Calculated properties

We ran PBEsol on orthorhombic palladium cadmium silicide (PdCdSi) in Fmmm, no. 69 and found that its cell volume per atom is 16.7 Å3/atom.
When monoclinic ReMn2Cu3Al6 intermetallic in C2/m, no. 12 (+1.5% uniaxial deformation along [001]) is calculated with PBE, the cell volume per atom is 13.6 Å3/atom.
We ran PBEsol on trigonal cesium gold sulfide (Cs4Au6S5) in P31m, no. 157 and found that its cell volume per atom is 32.2 Å3/atom. As measured, it has a volume of 32.04 Å³/atom (diffraction).
When tetragonal Ca4NSbBr2 in I-4m2, no. 119 is calculated with revPBE+D3(BJ), the cell volume per atom is 25.8 Å3/atom.
We ran LDA on tetragonal WS3 (tungsten trisulphide) in P4/ncc, no. 130 and found that its cell volume per atom is 22.5 Å3/atom.
We ran LDA on rhombohedral vanadium niobium carbide (VNbC2) in R-3m, no. 166 and found that its cell volume per atom is 9.8 Å3/atom.
When rhombohedral barium indium nitride (Ba6In5N) in R-3c, no. 167 (-1.2% equibiaxial strain in (11-20)) is calculated with PET-OMat-S (machine-learned potential), the cell volume per atom is 36.7 Å3/atom. Measurements on unstrained Ba6In5N (R-3c) find a volume of 35.98 Å³/atom (293 K, diffraction).
When tetragonal GeBiSbS4 in I-4m2, no. 119 is calculated with PET-MAD-S 1.6 (machine-learned potential), the cell volume per atom is 23.9 Å3/atom.
We ran PET-OMat-S (machine-learned potential) on L12 ScAl3 in Pm-3m and found that its cell volume per atom is 17.3 Å3/atom.
We ran r2SCAN on Co in Fm-3m and found that its cell volume per atom is 10.8 Å3/atom. In experiments on Co (Fm-3m), the volume is 11.17 Å³/atom (diffraction).
When monoclinic gold aluminum gallium selenide (Au3Al2GaSe6) in Cm, no. 8 is calculated with PBEsol, the cell volume per atom is 24.9 Å3/atom.
When monoclinic Ge3Sn3Si2 in Cm, no. 8 (at p = 3 GPa) is calculated with PET-OMat-S (machine-learned potential), the cell volume per atom is 27.4 Å3/atom.
When TaNbO5 in P21/m (-0.8% biaxial strain in the (001) plane) is calculated with PET-MAD-S 1.6 (machine-learned potential), the cell volume per atom is 13.8 Å3/atom.
When monoclinic Nb4AsP3 in C2, no. 5 (+1% equibiaxial strain in (010)) is calculated with PET-MAD-S 1.6 (machine-learned potential), the cell volume per atom is 16.6 Å3/atom.
When monoclinic ScBN2 in Cm, no. 8 (+2.4% equibiaxial strain in (100)) is calculated with PBEsol, the cell volume per atom is 9.8 Å3/atom.
When monoclinic MnPS3 (manganese phosphorus trisulfide) in C2/m, no. 12 is calculated with rev-vdW-DF2, the cell volume per atom is 19.9 Å3/atom.